DFT results

DFT-LDA run on monoclinic Al1 Ga1 In1 Sb3 (space group P2, No. 3), Si(In) defect, 1 of 4 replaced (remark: doubtful: it includes the strain energy of another functional's geometry) finished: energy of substitution = 1.1 eV
GGA-PBEsol run on cubic Po1 S3 Sr4 (space group Pm-3m, No. 221) finished: reciprocal of the direction-averaged inverse hole effective mass = 0.355 m_0, polycrystalline shear modulus in the Voigt-Reuss-Hill approximation = 28.76 GPa, Young's modulus (Voigt–Reuss–Hill average) = 71.06 GPa, largest normal-mode wavenumber at the simulation cell's Brillouin-zone center = 190.0 cm-1, mixing enthalpy with respect to Fm-3m SrPo and Fm-3m SrS = 124.8 meV atom⁻¹, νH = 0.235
PBEsol+SOC run on rhombohedral Ir1 Ni1 (space group R-3m, No. 166), (10-10) face, 5.3 Å thick film finished: calculated energy band gap = 0.0 eV
MACE-MPA-0 (machine-learned potential) run on Sc4AlN3 (space group P63/mmc) finished: polycrystalline shear modulus in the Voigt-Reuss-Hill approximation = 99.22 GPa, Young's modulus (Voigt–Reuss–Hill average) = 234.4 GPa, single-crystal elastic constant C11 = 282.9 GPa, single-crystal elastic constant C12 = 60.03 GPa, single-crystal elastic constant C13 = 38.68 GPa, single-crystal elastic constant C33 = 263.8 GPa
SCAN+rVV10 run on monoclinic C1 Cr2 Si2 Y2 (space group C2/m, No. 12), neutral Va(Si) defect, supercell of 28 atoms finished: DOS within ~0.4 eV of EF = 0.569 states/eV per atom
WC run on Fe3As (space group Pm-3m), (111) surface, 8.3 Å film finished: calculated energy band gap = 0.0 eV
r2SCAN+SOC run on tetragonal Ag1 La1 Mg1 Si2 (space group I-4m2, No. 119), (100) face, 8.5 Å thick film finished: workfunction = 3.7 eV
GGA-PBEsol run on orthorhombic Al1 Ga1 S2 Se2 Zn1 (space group P222, No. 16) finished: enthalpy of formation = -0.8 eV per atom
EV93 run on cubic Al1 Os1 (space group Pm-3m, No. 221), (110) face, 10.6 Å thick film finished: DOS within ~0.2 eV of EF = 0.882 states/eV per atom
HISS run on TaMnCo2 (space group Fm-3m), (110) surface, 8.3 Å film (remark: doubtful: the result may owe much to the strain of another method's geometry) finished: workfunction = 4.9 eV
PET-MAD-S 1.6 (machine-learned potential) run on orthorhombic Cd1 Pb2 Se3 (space group Immm, No. 71) finished: polycrystalline shear modulus in the Voigt-Reuss-Hill approximation = 20.70 GPa, Young's modulus (Voigt–Reuss–Hill average) = 54.87 GPa, νH = 0.325, isotropic aggregate VP = 3.213 km s⁻¹, polycrystalline transverse sound velocity = 1.636 km s⁻¹, Debye temperature from elastic constants = 181.2 K
GGA-PBEsol run on MgZn2 (space group C2/c) finished: DOS within ~0.2 eV of EF = 0.259 states/eV per atom
GGA-PBEsol run on In2PAs (space group P4/mmm), (110) surface, 5.6 Å film finished: surface formation energy = 0.4 J m-2
SG4 run on rhombohedral Mo7 Ti1 (space group R-3m, No. 166), neutral Mo(Ti) defect, supercell of 32 atoms finished: DOS within ~0.4 eV of EF = 0.537 states/eV per atom
r2SCAN meta-GGA run on MgLaNO (space group Pca21), (100) surface, 11.4 Å film finished: calculated energy band gap = 1.9 eV
rev-vdW-DF2 run on tetragonal Ag1 La8 Rh5 (space group I-4, No. 82), Pd(Rh) defect (site 2 of 2), 1 of 10 replaced finished: DOS within ~0.4 eV of EF = 0.690 states/eV per atom
GGA-PBEsol run on tetragonal digallium pentatelluride (space group I4/m, No. 87), (101) face, 20.6 Å thick film finished: IP = 5.1 eV
GGA-PBEsol run on inverse perovskite Ba3GeO (space group Pnma, No. 62), (001) face, 7.4 Å thick film finished: conduction band minimum below the vacuum level = 1.7 eV
HSE06 hybrid DFT run on NbPtPd4 (space group Cmmm), neutral Nb vacancy, 36-atom cell (remark: doubtful: the average over energy may be far from the value at the Fermi level itself, and can even change the other way) finished: DOS within ~0.4 eV of EF = 0.453 states/eV per atom
ωB97X run on tetragonal O8 Si1 Sn6 (space group I-4m2, No. 119), Fe(Sn) defect, 1 of 12 replaced finished: calculated largest eigenvalue gap in the neighborhood of the Fermi level = 6.652 eV, calculated gap between the highest occupied and lowest unoccupied levels = 6.652 eV, M_tot per cell = 4 μ_B, largest on-site spin moment = 3.599 μ_B
HSEsol run on trigonal Al1 C1 N1 Zr3 (space group P-3m1, No. 164), neutral Va(C) defect, supercell of 36 atoms finished: DOS within ~0.4 eV of EF = 0.355 states/eV per atom
HSE06 hybrid DFT run on Sc4GeO8 (space group C2/m), (100) surface, 15.1 Å film finished: nearest-neighbor distance averaged over all atoms = 1.947 angstrom, slab thickness between the outermost nuclei = 12.87 angstrom, minimum interatomic distance = 1.722 angstrom
GGA-PBEsol run on NbCo3 (space group Pmmn), (100) surface, 8.2 Å film finished: surface formation energy = 2.7 J m-2
rVV10 run on SiP (space group R-3m), sheet, 1 layer finished: calculated energy band gap = 1.8 eV; vs measured: bulk SiP (Cmc21): band gap 1.71 eV
GGA-PBEsol run on orthorhombic Ca2 Mg1 N4 W1 (space group Pmn2_1, No. 31), (010) face, 12.8 Å thick film finished: conduction band minimum below the vacuum level = 1.3 eV
r2SCAN meta-GGA run on tetragonal Ca2 La1 Y1 (space group P4mm, No. 99) finished: a = 3.824 angstrom, unit-cell parameter c = 10.69 angstrom, density ρ = 3.272 g/cm^3, nearest-neighbor distance averaged over all atoms = 3.688 angstrom, minimum interatomic distance = 3.576 angstrom
WC run on TiTaWAl (space group P4mm), (110) surface, 11.5 Å film finished: DOS within ~0.2 eV of EF = 0.789 states/eV per atom
mBEEF run on orthorhombic Cu2 Mg1 S4 Si1 (space group Pmn2_1, No. 31), As(Cu) defect, 1 of 8 replaced finished: calculated largest eigenvalue gap in the neighborhood of the Fermi level = 1.806 eV, calculated gap between the highest occupied and lowest unoccupied levels = 1.806 eV; vs measured: undoped Cu2 Mg1 S4 Si1 (orthorhombic, Pmn21): band gap 3.2 eV
HSE06+D3(BJ) run on orthorhombic S3 Sn2 Te1 (space group Pmc2_1, No. 26) (remark: doubtful: it includes the strain energy of another functional's geometry) finished: enthalpy of formation = -0.4 eV per atom
DFT-LDA run on post-perovskite calcium iridate finished: magnetization M = 0.1 μB per atom; vs measured: saturation moment per atom 0.008 μB (polycrystal, 5 K, SQUID magnetometry)
OFR2 run on tetragonal Hf2 Nb1 Pd9 (space group P4/mmm, No. 123), Mo(Hf) defect, 1 of 4 replaced finished: DOS within ~0.4 eV of EF = 0.563 states/eV per atom, electron spin polarization in an energy window around EF = 33.34 %, M_tot per cell = 4.285 μ_B, largest on-site spin moment = 2.350 μ_B
GGA-PBEsol run on orthorhombic Ag1 Au4 Ga3 La2 (space group C222, No. 21) finished: a = 6.252 angstrom, b = 19.08 angstrom, unit-cell parameter c = 10.42 angstrom